rhombohedral Pb2Zn2SeTe3 (R3m, #160) was studied in PET-OMAD-S (machine-learned potential), where its volume equals 33.9 Å³ per atom.
Within GGA-PBE, Hf2ZrTiO8 (I-42m) (-1.6% uniaxial strain along [100]) is found to have a volume of 11.1 Å³ per atom.
Experiment gives Al2O3 (C2/m) a volume of 9.37 Å³/atom (diffraction). theta-Al2O3 was studied in PET-OMAD-S (machine-learned potential), where its volume equals 9.4 Å³ per atom.
In experiments on unstrained Ge (Fd-3m), the volume is 22.64 Å³/atom (298 K, diffraction). 4H-Ge (P63/mmc, #194) (ε_biax = +3% in the (0001) plane) was studied in GFN1-xTB (tight binding), where its volume equals 25.3 Å³ per atom.